| Formula | Symmetry | Case | Method | Remark | Calculated E_g (direct) [eV] | expt. |
|---|---|---|---|---|---|---|
| Mg2O3Zn | P3m1 | P3m1 chemical order, 17% hetero-pairs | HSE06 hybrid DFT | - | 3.506 | - |
| O4SiZr | F-43m | (110) in-plane biaxial strain of -0.5% | DFT-LDA | - | 4.898 | - |
| As2Ga2InP | Imm2 | - | WC | doubtful: the gap is so narrow that the bands may be crossed or inverted | 0.107 | - |
| Mg2O4Si | P-3m1 | - | r2SCAN+D3(BJ) | - | 5.723 | Mg2O4Si (forsterite, Pnma): band gap = 8.8 eV |
| Al2GaN4Y | Cm | - | DFT (PBE) | - | 2.518 | - |
| SiC | P63/mmc | - | SCAN | - | 1.974 | SiC (3C, F-43m): smallest direct gap = 6.0 eV (298 K) |
| c-HfO2 | - | - | HSEsol | - | 5.366 | HfO2 (monoclinic, P21/c): smallest direct gap = 5.61 eV (powder, 300 K, diffuse reflectance) |
| Ga7InSSe7 | P3m1 | [1-100]–[0001] shear strain: +1.5% | HSE06@PBE | - | 1.609 | - |
| clinopyroxene CaMgO6Si2 | - | (001) in-plane biaxial strain of -1% | HSE06@PBE | - | 7.355 | - |
| Be3O4Zn | I-42m | (001) in-plane biaxial strain of +1.5% | DFT (PBE) | - | 4.448 | - |
| Mo4S3Se4Te | Pm | +1% strain applied along the [010] axis | HSE06@PBE | - | 1.590 | - |
| SSe3Sn6Te2 | Pm | in the Pb6SSe3Te2 lattice | HSE06@PBE | - | 0.435 | - |
| LaO6Sc2Y | I-42m | (110) in-plane biaxial strain of +1% | rSCAN | - | 3.596 | - |
| Li2NbO6Ta | P4/m | at 2 GPa | HSE06@PBE | - | 4.226 | - |
| Ga5PAs4 | R3m | +0.5% biaxial strain in the (0001) plane | PBE+D3(BJ) | - | 0.590 | unstrained GaP0.2As0.8 (alloy, F-43m): band gap = 1.65 eV (300 K, direct, electroreflectance) |
| GeSi2O6 | C2 | -0.8% biaxial strain in the (100) plane | HSE06@PBE | - | 6.867 | - |
| Sc4InN5 | Immm | - | DFT (PBEsol) | - | 0.732 | - |
| Sr2GaNbO6 | P4/mmm | - | DFT (PBEsol) | - | 1.509 | Sr2GaNbO6 (I4/m): band gap = 3.8 eV (powder, diffuse reflectance) |
| CdHgS2 | P-4m2 | - | r2SCAN meta-GGA | - | 0.654 | - |
| ScGaN2 | P3m1 | on the lattice of ScAlN2 | r2SCAN meta-GGA | - | 2.941 | - |
| LiO3Ta | Cmcm | - | HSE06@PBE | - | 5.608 | LiO3Ta (R3c): smallest direct gap = 4.9 eV (298 K) |
| Si5Ge7 | C2 | - | DFT (PBEsol) | - | 0.856 | - |
| MgGeO3 | R32 | -1.2% biaxial strain in the (0001) plane | HSE06 hybrid DFT | - | 5.008 | unstrained MgGeO3 (Pbca): optical gap = 5.68 eV (polycrystal, 295 K, diffuse reflectance) |
| ordered W0.5Mo0.5Te2 | - | 2D slab, in-plane ε_xx = ε_yy = +2% | PBE0@PBE | - | 2.156 | - |
| ISbZn2 | P3m1 | - | r2SCANh | - | 0.287 | - |
| HfSe2 | P42/nmc | at 1 GPa | HSE06 hybrid DFT | - | 0.906 | HfSe2 (1T, P-3m1) at ambient pressure: smallest direct gap = 2.02 eV (reflectivity) |
| O5Ta2 | Pbam | - | DFT (PBEsol) | - | 2.938 | O5Ta2 (Amm2): band gap = 4.0 eV (powder, diffuse reflectance) |
| Al2InN6Sc3 | P4mm | under biaxial strain of +1.6% in the (001) plane, other dimensions fixed | rSCAN | - | 0.891 | - |
| O10Ta3V | Pm | - | DFT-LDA | - | 1.565 | - |
| AsGa3P2 | Imm2 | - | r2SCAN+D3(BJ) | - | 1.906 | - |
| ordered Sn0.2Si0.8C | R3m | at 9 GPa | PBE0+D3(BJ)-ATM | - | 4.273 | - |
| Ge2HfO8Si | Cmmm | +3.6% strain applied along the [010] axis | HSE06@PBE | - | 4.113 | - |